Computed values

Q: What does r2SCAN give for BaRu6O12 (space group P4/n)?
A: The formation energy from the elements is -1.37 eV per atom.

Task: estimate the r2SCAN result for Mo1 O36 Zn35(10-10) (space group P3m1).
Answer: surface energy γ 1.00 J/m^2

Task: estimate the HSE06 result for Na2 Se4 Sn1 Zn1 (space group I-4).
Answer: calculated band-gap energy 2.43 eV

Task: estimate the a hydrogen-like model (on r²SCAN+rVV10's band mass) result for the point defect Ru_In in As4 Cd1 In4 S1 (space group R3m) (remark: a hydrogen-like estimate).
Answer: HSE06 donor ionization energy 0.00 eV and distance of the deepest charge transition level from the closer band edge, calculated with HSE06 0.00 eV

Task: estimate the r²SCAN+U with 3 eV on V result for O4 Sc1 V1(010) (space group P2/c) (on: anion, u: V 3).
Answer: anion-site hydrogen adsorption energy ΔE_ads -1.25 eV

Task: estimate the r²SCAN+U result for Cd1 Co3 Ni8 O32 P8 (space group P1).
Answer: formation energy from the elements -2.01 eV per atom

Task: estimate the r2SCAN result for Cr1 V8 (space group I4/mmm).
Answer: atomic volume 13.2 Å³/atom

Q: What does r2SCAN give for Hf1 N6 Ti4 (space group C2/m)?
A: The mass per unit volume is 6.50 g/cm^3, the E_hull (compound itself excluded from the hull) is 70 meV per atom, the atomization energy per atom is 6.67 eV per atom and the D(EF) is 0.31 per eV per atom.

When BaO2 (I4/mmm) is measured, the volume is 16.52 Å³/atom (diffraction).
Task: estimate the r2SCAN result for CaC2-type BaO2.
Answer: atomic volume 16.6 Å³/atom

Q: What does HSE06 give for ordered CdSiAs0.5P1.5 (space group C2)?
A: The calculated band-gap energy is 1.91 eV.

Task: estimate the r2SCAN result for Mn3 Ni20 P6 (space group Fm-3m).
Answer: atomic volume 11.3 Å³/atom

Q: What does r²SCAN+U give for Ni1 O4 V1 (space group C2/m)?
A: The formation energy from the elements is -1.70 eV per atom.